HSE gives Ba$_{6}$NiCu (10$\bar{1}$0) in #163 (13.2 Å thin film) (remark: doubtful: it includes the strain energy of another functional's geometry) a surface formation energy of 0.32 J/m2. DFT-LDA gives YSiO in R-3m a calculated maximum gap around the Fermi energy of 0.488 eV and a calculated electronic gap between occupied and empty levels of 0.488 eV. r2SCAN+SOC gives Sr$_{3}$RhIn$_{3}$Sn$_{2}$ in #189 (remark: doubtful: it includes the strain energy of another functional's geometry) an E$_{form}$ of -0.61 eV atom⁻¹. r2SCAN+SOC gives neutral interstitial Al ($\mathrm{Al_{i}}$) in LuAuAl in #157 (27-atom supercell, referenced to the pure elements) (remark: doubtful: it includes the strain energy of another functional's geometry) a formation energy of 2.76 eV. MACE-MPA-0 (machine-learned potential) gives In6HgTe4 in P-1 a bulk modulus B of 24 GPa. r²SCAN gives Al$_{5}$NP$_{3}$As (100) in #44 (7.5 Å thin film) a CBM depth below vacuum of 4.00 eV. GGA-PBEsol predicts that Ag substituting for Ga in MnGa4 in Im-3m (1 in 32) has an a-axis length of 5.525 Å, an avg. dopant–NN distance (2 neighbors) of 2.555 Å and a ΔV$_{atom}$/V$_{atom}$ of 0.445 %. r²SCAN predicts that a free-standing 2D crystal of In$_{3}$SeF$_{7}$ (remark: doubtful) has a CBM depth below vacuum of 4.27 eV. optB86b-vdW gives a sheet of Cu2MoSe4 in I-42m (1 layer) an E$_{vac}$ − E$_{VBM}$ of 5.34 eV. HSE predicts that a neutral N-on-S antisite (NS) in NiC$_{2}$N$_{2}$S$_{2}$ in #12 (42-atom supercell, referenced to the pure elements) (remark: doubtful: it includes the strain energy of another functional's geometry) has a formation energy of 2.00 eV. GGA-PBEsol predicts that a neutral Cd vacancy (VCd) (site 3 of 8) in Cd$_{8}$S$_{4}$SeTe$_{3}$ in #1 (32-atom host supercell) (remark: doubtful) has a M$_{tot}$ per cell of 0.324 μ_B and a largest local spin magnetic moment μ$_{spin}$ of 0.072 μ_B. r²SCAN predicts that Ge substituting for Al (GeAl) (5-fold site) in CaZn$_{2}$Al$_{2}$ in #67 (substitution level 1/12) has a near-Fermi-level density of states (DOS, window half-width ≈ 0.4 eV) of 0.300 states/eV per atom. DFT-LDA gives a neutral Si-on-Ni antisite (SiNi) in SrNi$_{2}$Si in #59 (32-atom supercell, referenced to the pure elements) (remark: doubtful: it includes the strain energy of another functional's geometry) a formation energy of 0.12 eV. evGW0@PBEsol predicts that Zr substituting for Ti in Cs2Ag2TiS4 in P42/mcm (1 in 4) has a calculated maximum gap around the Fermi energy of 3.309 eV and a calculated electronic gap between occupied and empty levels of 3.309 eV. Experiment gives undoped Cs2Ag2TiS4 (P42/mcm) a band gap of 2.44 eV (optical absorption). HSE06+D3 predicts that In2Al5GaTeSe3S4 in Cm has a mass per unit volume of 3.786 g/cm^3, an average nearest-neighbour interatomic distance of 2.439 Å, an a-axis length of 34.13 Å, a cell parameter along the b axis of 3.748 Å, a lattice constant c of 6.474 Å and an angle between the a and c axes of the conventional cell of 100.9 degrees. GGA-PBEsol predicts that a neutral La vacancy in LaNbO4 in P21 (24-atom cell) has a calculated electronic gap between occupied and empty levels of 0.000 eV. r²SCAN gives Cd4Zn6SeS3Te6 in Cm a directionally averaged hole effective mass (harmonic mean) of 0.293 m₀ and an alloy formation enthalpy from the R3m parent compounds Cd$_{2}$Zn$_{3}$S$_{2}$Te$_{3}$ and Cd$_{2}$Zn$_{3}$Se$_{2}$Te$_{3}$ of -5.450 meV atom⁻¹. HISS gives the (10-11) surface of ilmenite-type ZnSnO3 in R-3 (4.4 Å film) (remark: doubtful: it includes the strain energy of another functional's geometry) a surface formation energy of 1.77 J/m2. TASK gives Li$_{2}$Ba$_{2}$SbBi (11$\bar{2}$0) in #187 (9.8 Å thin film) a CBM depth below vacuum of 1.08 eV. DFT-LDA gives Br substituting for Se (BrSe) (next to 2 Mo and 1 W) in a sheet of WMoS$_{2}$Se$_{2}$ (substitution level 1/12) (remark: doubtful) a workfunction of 4.73 eV. optB88-vdW predicts that WCuAl (11$\bar{2}$0) in #151 (8.8 Å thin film) has a calculated band gap E$_{g}$ of 0.00 eV. mBEEF predicts that Zr$_{6}$N$_{6}$Te$_{2}$S in #162 (remark: doubtful: it includes the strain energy of another functional's geometry) has an E$_{form}$ of -1.66 eV atom⁻¹. HSE predicts that WCr$_{4}$ in #87 has a calculated band gap E$_{g}$ of 0.00 eV. SCAN gives LaSO in #64 a calculated maximum gap around the Fermi energy of 1.833 eV and a calculated electronic gap between occupied and empty levels of 1.833 eV. Measurements on it find an optical gap of 2.56 eV (the onset of absorption within the sulphur pairs, at an unstated temperature, by diffuse reflectance, on a powder).